Within r2SCAN+rVV10, cotunnite-type SnCl2 (space group Pnma) is found to have an E_form of -1.2 eV/atom. When SnCl2 (Pnma) is measured, the formation enthalpy is -325.1 kJ/mol (298 K, tabulated standard enthalpy of formation). Within r2SCAN+rVV10, K2O2 (space group C2/m) is found to have an E_form of -1.2 eV/atom. Experiment gives K2O2 (Cmce) a formation enthalpy of -494.1 kJ/mol (298.15 K). orthorhombic PtSnS (space group Pca21, no. 29) was studied in r2SCAN+rVV10, where its E_form equals -0.7 eV/atom. Within r²SCAN, cubic AuSnSe (space group P213, no. 198) is found to have an E_form of -0.3 eV/atom. rhombohedral Cu3Cd2Zn (space group R-3m, no. 166) was studied in r²SCAN, where its E_form equals -0.1 eV/atom. Within r²SCAN, C49 ZrSi2 is found to have an E_form of -0.7 eV/atom. When it is measured, the formation enthalpy is -159.4 kJ/mol, or -0.5507 eV/atom (orthorhombic, 298 K). RbTlI2 (space group P4/mmm) was studied in r2SCAN+rVV10, where its E_form equals -1.2 eV/atom. Sr4Re7O28Br (space group P-4) (no spin) was studied in r²SCAN, where its E_form equals -2.2 eV/atom. Within r²SCAN, Zr3O (space group P-31m) is found to have an E_form of -1.5 eV/atom. orthorhombic InSb5 (space group Immm, no. 71) was studied in r2SCAN+rVV10, where its E_form equals 0.0 eV/atom. Within r²SCAN, orthorhombic Na2MgGeO4 (space group Pmn21, no. 31) is found to have an E_form of -2.2 eV/atom. Within r²SCAN, trigonal TeO2 (space group P3121, no. 152) is found to have an E_form of -1.1 eV/atom. In the lab, TeO2 (P41212) shows a formation enthalpy of -77.3 kcal/mol, or -1.12 eV/atom (298 K). Within r²SCAN, hexagonal NaBi2Cl3 (space group P6/mmm, no. 191) is found to have an E_form of -1.0 eV/atom. monoclinic KBe2Br3Cl2 (space group Cm, no. 8) was studied in r2SCAN+rVV10, where its E_form equals -1.6 eV/atom. hexagonal LuNiP (space group P-6m2, no. 187) was studied in PBE, where its E_form equals -1.2 eV/atom. cubic ScRu2Sb (space group Fm-3m, no. 225) was studied in r2SCAN+rVV10, where its E_form equals -0.7 eV/atom. Within r²SCAN, KAuZn3 (space group I4mm) is found to have an E_form of -0.1 eV/atom. Within r²SCAN, orthorhombic TaIr (space group Pmma, no. 51) is found to have an E_form of -0.6 eV/atom. tetragonal SrIn4 (space group I4/m, no. 87) was studied in PBEsol, where its E_form equals -0.2 eV/atom. rhombohedral FeO(OH) (space group R3m, no. 160) was studied in r²SCAN, where its E_form equals -1.4 eV/atom. When FeO(OH) (goethite, Pnma) is measured, the formation enthalpy is -558.98 kJ/mol (298 K). Within optB86b-vdW, monoclinic (NO2)H4F5 (space group C2, no. 5) is found to have an E_form of -1.2 eV/atom. trigonal NaLaHgI6 (space group P3, no. 143) was studied in PBE, where its E_form equals -1.0 eV/atom. hexagonal CaAl2P2 (space group P63/mmc, no. 194) was studied in r2SCAN+rVV10, where its E_form equals -0.9 eV/atom. Within r2SCAN+rVV10, tetragonal Cs2CuGeBr2Cl4 (space group I4/mmm, no. 139) is found to have an E_form of -1.4 eV/atom.